With r2SCAN, we obtain for AuSrSi3 (space group I4mm) a lattice parameter a of 4.420 angstrom and a c of 9.936 angstrom. Experimentally, it has a = 4.409, c = 9.947 Å.